Compound & Symmetry & System & Theory & Remark & Result & observed \\
\hline
Y2AlSi2 & Immm & +1% biaxial strain in the (001) plane & r2SCAN & - & cell length a 4.118 angstrom; b-axis lattice constant 5.767 angstrom; c 8.701 angstrom; crystallographic density D_x 4.194 g/cm³; average distance from each atom to its closest neighbor 2.702 angstrom; distance from silicon to the closest atom in its first coordination shell 2.418 angstrom & Y2AlSi2 (Immm): a = 4.05, b = 5.748, c = 8.663 Å (diffraction, on the paper's own axes) \\
MgSiPSb & #24 & - & LDA+SOC & doubtful: it includes the strain energy of another functional's geometry & E_form -0.2 eV/atom & - \\
GeSi3 & P-6m2 & -1% biaxial strain in the (0001) plane & LDA & - & volume 20 Å³ per atom & - \\
YMg2 & #139 & - & r2SCAN & - & volume 26 Å³ per atom & YMg2 (P63/mmc): volume 25.47 Å³/atom (diffraction) \\
K3SbS2Se2 & Fmm2 & - & PET-OMAD-S+D3(BJ) (machine-learned potential) & - & volume 27 Å³ per atom & - \\
Pd9Al2Cd & P-3m1 & - & HSE06 & without LO-TO splitting & ω_max(Γ) 231 cm^-1 & - \\
LuYF2Cl4 & #5 & - & LDA & doubtful: it includes the strain energy of another functional's geometry & LuFCl2–YFCl2 mixing energy (C2/c endmembers as reference) 0.694 meV/atom & - \\
ordered Zr2Ge0.5Si0.5 & #97 & - & PBEsol & - & volume 19 Å³ per atom & - \\
ZrSi2O6 & #12 & - & RPA@r2SCAN & - & E_form -3.1 eV/atom & - \\
ordered Mg0.375Zn0.625S0.875Se0.125 & #156 & - & PBEsol & without LO-TO splitting & ω_max(Γ) 414 cm^-1 & - \\
HgK2Br4 & #12 & - & PBEsol & - & theoretical bandgap 1.7 eV & - \\
NiCoHfSi2 & #119 & - & PBEsol & - & lowest Γ-point phonon frequency excluding acoustic modes (imaginary reported as negative) 142.2 cm^-1 & - \\
SnZnCo2 & #225 & - & PBEsol+DMFT & - & largest lasting magnetic moment of any d shell in the paramagnetic regime 0.276 μ_B; highest instantaneous on-site magnetic moment of the d electrons 1.350 μ_B; QP mass enhancement 1.640 & - \\
Ba3CdO4 & Cmmm & on the lattice of Ba3SrO4 & DSH & - & theoretical bandgap 3.6 eV & - \\
HfSnO4 & Cmmm & -0.75% biaxial strain in the (100) plane & r2SCAN & - & volume 12 Å³ per atom & - \\
GaAl6N3As4 & #160 & - & r2SCAN & - & volume 17 Å³ per atom & - \\
Rb4TlBr5 & I4 & - & HSE06 & - & theoretical bandgap 4.7 eV & - \\
Hf2ScN & #65 & - & HSE06 & - & lowest Γ-point phonon frequency excluding acoustic modes (imaginary reported as negative) 116.2 cm^-1 & - \\
Rh3HfTi2 & #123 & keeping the Ti2NbRh3 lattice & vdW-DF3-opt1 & - & D(E) averaged from about 0.2 eV below to about 0.2 eV above E_F 0.919 states/eV per atom & - \\
VGe2 & #139 & - & PET-OMat-S (machine-learned potential) & - & lowest Γ-point phonon frequency excluding acoustic modes (imaginary reported as negative) 156.2 cm^-1 & - \\
Ru2LaSiAs & #107 & +0.5% (001) biaxial strain & PBEsol & - & lowest Γ-point phonon frequency excluding acoustic modes (imaginary reported as negative) 116.8 cm^-1 & - \\
Hf4SiC2As & P-6m2 & - & PET-OMat-S (machine-learned potential) & - & volume 16 Å³ per atom & - \\
MnCN2 & #187 & - & PET-OMat-S (machine-learned potential) & - & bulk modulus B 116 GPa & - \\
ordered Cd0.25Zn0.75Se0.25Te0.75 & #160 & - & r2SCAN & - & volume 29 Å³ per atom & - \\
Bi3SbSeTe5 & #8 & - & GW (G0W0@HSE06) & - & theoretical bandgap 0.6 eV & - \\
Ga6CuZn2Ti3 & #12 & - & r2SCAN+D3(BJ)-ATM & - & volume 14 Å³ per atom & - \\
ordered BaRhSi1.5Ge1.5 & #5 & - & HSE06 & - & volume 20 Å³ per atom & - \\
PdKCsI4 & #47 & - & TM & doubtful & hole effective mass m_h* harmonically averaged over directions 0.844 m_e & - \\
BaGeO3 & #148 & -0.5% (11-20) biaxial strain & PBEsol & - & lowest Γ-point phonon frequency excluding acoustic modes (imaginary reported as negative) 100.7 cm^-1; orientationally averaged electronic relative permittivity ε_r,∞ 4.226; orientationally averaged refractive index in the long-wavelength limit 2.056 & unstrained BaGeO3 (hexagonal): refractive index 1.726 (at 589 nm, greatest principal value) \\
Sc2HgSe4 & #111 & keeping the HgGa2Se4 lattice & PET-OMat-S (machine-learned potential) & without LO-TO splitting & ω_max(Γ) 304 cm^-1 & - \\
ZrRh2 & P63/mmc & - & r2SCAN & - & bulk resistivity × MFP, c direction 9.977 10⁻¹⁶ Ω m² & - \\
SnCl4 & #15 & at 3 GPa & rev-vdW-DF2 & - & volume 25 Å³ per atom & - \\